Simulation summary

compound & space group & case & method & remark & result & measured \\
\hline
wurtzite ZnS & - & hexagonal wurtzite as starting point & vdW-DF-cx & - & energy difference ΔE with respect to the P63mc phase -0.34 meV per atom & - \\
rock-salt LaS & #225 & - & MS2 & - & atomic volume 25.2 Å³/atom & volume 24.24 Å³/atom (diffraction) \\
ordered TaAs₀.₅P₀.₅ & #44 & (001) biaxial strain, ε = -3% & r2SCAN meta-GGA & - & atomic volume 16.1 Å³/atom & - \\
ordered Sr₀.₅Ca₀.₅HfO₃ & #123 & P = 12 GPa & DFT (PBE) & - & atomic volume 13.1 Å³/atom & - \\
orthorhombic MgGeN₂ & - & uniaxially strained by -1.5% along [001] & DFT (PBEsol) & - & a-axis lattice constant 5.511 Å; lattice parameter b 6.652 Å; cell parameter along the c axis 5.096 Å; mass per unit volume 4.442 g cm⁻³; mean distance to the closest neighbouring atom 1.910 Å; shortest Ge–X distance (X in the first shell) 1.849 Å & MgGeN2 (wurtzite-derived orthorhombic, Pna21): a = 5.494, b = 6.611, c = 5.166 Å (powder, on the paper's own axes); unstrained MgGeN2 (Pna21): density 4.41 g/cm³ (X-ray density, X-ray powder diffraction) \\
K₃CoF₆ & #225 & - & AM05 & - & D(E) averaged from about 0.2 eV below to about 0.2 eV above EF 0.755 states/eV per atom; spin polarisation near the Fermi level -99.97 %; maximum site-projected spin moment 3.095 μB & - \\
Mg₂ZnO₃ & #164 & +1.5% biaxial strain parallel to (0001), zero out-of-plane strain & rigid-ion Morse (force field) & - & strain energy 5.335 meV per atom; average in-plane stress (tensile positive) 5.868 GPa & - \\
ScAlN2 & P3m1 & - & LDA (VWN) & - & calculated electronic band gap 3.17 eV & - \\
ordered MoS₀.₇₅Se₁.₂₅ & #6 & - & GFN1-xTB (tight binding) & doubtful: it relaxed to a cell whose proportions differ from the given one's by over 8% & atomic volume 19.4 Å³/atom & - \\
21R-SiC & - & +1.5% uniaxial deformation along [0001], cell otherwise fixed & PBE+D3(BJ) & - & mh* (harmonic average over directions) 0.725 m0 & unstrained SiC (6H, P63mc): hole mass 1 m_e (single overall value) \\
CuCdZn₄O₆ & #146 & - & CHGNet 0.3.0 (machine-learned potential) & - & Voigt–Reuss–Hill shear modulus 23.99 GPa; aggregate Young's modulus Y (VRH) 66.91 GPa; elastic stiffness coefficient c11 146.4 GPa; elastic stiffness coefficient c12 95.64 GPa; elastic stiffness coefficient c13 81.55 GPa; elastic stiffness coefficient c33 142.1 GPa & - \\
RuIrNiCu & #25 & -1.5% uniaxial deformation along [100], cell otherwise fixed & DFT (PBE) & - & mean distance to the closest neighbouring atom 2.565 Å; shortest Ni–X distance (X in the first shell) 2.563 Å; maximum first-shell bond length around nickel 2.672 Å & - \\